First-principles data

## TiCd in R-3m
MACE-MPA-0 (machine-learned potential) results
volume: 19 Å³ per atom
experiment: TiCd (P4/nmm): volume = 18.88 Å³/atom (diffraction)

## coesite (SiO2) in #15, (001) plane strained biaxially by +2.25%
BKS (force field) results
volume: 12 Å³ per atom
experiment: unstrained SiO2 (C2/c): volume = 11.39 Å³/atom (diffraction)

## monoclinic GeSi2N4 in #6, uniaxial strain ε = +2% along [010]
PET-OMAD-S (machine-learned potential) results
volume: 11 Å³ per atom

## orthorhombic SrCaSbI in #47
LDA results
volume: 33 Å³ per atom

## orthorhombic InB6As7 in #42
PBE+D3 results
volume: 20 Å³ per atom

## Ca2BiTaO6 in Pmm2
r2SCAN results
volume: 16 Å³ per atom

## NaLiTaNbO6 in R3, -1.5% biaxial strain in the (11-20) plane
revPBE results
volume: 12 Å³ per atom

## rhombohedral CSi7 in #160
GFN1-xTB (tight binding) results
volume: 19 Å³ per atom

## orthorhombic perovskite YScO3
SevenNet-0 (machine-learned potential) results
volume: 13 Å³ per atom

## orthorhombic Cu2AuAg in #25
PBEsol results
volume: 14 Å³ per atom

## Na4Ca2CS2 in P4/mmm
PET-OMat-S (machine-learned potential) results
volume: 23 Å³ per atom

## orthorhombic ZrWS2 in #25, uniaxial strain ε = -1% along [010]
PET-MAD-S 1.6 (machine-learned potential) results
volume: 16 Å³ per atom

## PtV2P2Br2 in C2/m, -2% uniaxial strain along [100]
SevenNet-l3i5 (machine-learned potential) results
volume: 20 Å³ per atom

## orthorhombic Sb7GaP4As4 in #25
PBE results
volume: 25 Å³ per atom

## Pb3ZrHf2O9 in P4/mmm
MACE-MPA-0 (machine-learned potential) results
volume: 15 Å³ per atom

## ReO3-type AlF3, (001) plane strained biaxially by -1%
r2SCAN+D3(BJ) results
volume: 12 Å³ per atom
experiment: unstrained AlF3 (R-3c): volume = 10.92 Å³/atom (diffraction)

## tetragonal Ba2BiNbO6 in #123
PET-MAD-S 1.6 (machine-learned potential) results
volume: 16 Å³ per atom

## monoclinic Li2CO3 in #12
PET-OMat-S (machine-learned potential) results
volume: 9 Å³ per atom
experiment: Li2CO3 (C2/c): volume = 9.88 Å³/atom (diffraction)

## Cs2AgBiBr6 in P4/mmm, +3% uniaxial strain along [100]
PBEsol results
volume: 37 Å³ per atom

## MnFe5 in P-3m1, +1.5% biaxial strain in the (0001) plane
PBEsol results
volume: 11 Å³ per atom

## NaCl-type ScS
MACE-MPA-0 (machine-learned potential) results
volume: 18 Å³ per atom
experiment: volume = 17.23 Å³/atom (diffraction)

## orthorhombic Cd2HgSTe2 in #44, uniaxial strain ε = +1.6% along [001]
LDA results
volume: 30 Å³ per atom

## monoclinic CuIn4AuSn4 in #5
PET-OMat-S (machine-learned potential) results
volume: 25 Å³ per atom

## orthorhombic RuCo5 in #38, (100) plane strained biaxially by +1.5%
SevenNet-l3i5 (machine-learned potential) results
volume: 12 Å³ per atom